DFT results

[DFT-HSE06] CsNa2Bi [Pmmn]: lattice constant a = 5.512 Å, lattice constant b = 7.658 Å, lattice constant c = 7.841 Å, density = 3.892 g/cm³, mean distance to the nearest neighbour = 3.449 Å, shortest distance from Cs to its first shell of neighbours = 4.100 Å
[DFT-PBEsol] ScBiS2 [C2/c]: lattice constant a = 16.84 Å, lattice constant b = 3.636 Å, lattice constant c = 6.294 Å, density = 5.525 g/cm³, mean distance to the nearest neighbour = 2.588 Å, β of the conventional cell = 97.12 °
[DFT-r2SCAN] PdPtF6 [R-3], +1% uniaxial strain along [0001]: lattice constant a = 5.007 Å, lattice constant c = 14.63 Å, density = 6.518 g/cm³, mean distance to the nearest neighbour = 1.988 Å, longest distance from F to its first shell of neighbours = 2.109 Å; vs measured: unstrained PdPtF6 (R-3): a = 5.038, c = 14.316 Å (diffraction)
[r2SCAN+D3(BJ)] 2H-tungsten(IV) selenide [P6_3/mmc], external pressure of 1 GPa: lattice constant a = 3.289 Å, lattice constant c = 12.88 Å, density = 9.406 g/cm³, mean distance to the nearest neighbour = 2.527 Å, shortest distance from Se to its first shell of neighbours = 2.527 Å, longest distance from Se to its first shell of neighbours = 2.527 Å; vs measured: WSe2 (2H hexagonal, P63/mmc) at ambient pressure: a = 3.282, c = 12.96 Å (quoted from earlier work); WSe2 (2H, P63/mmc) at ambient pressure: density 9.35 g/cm³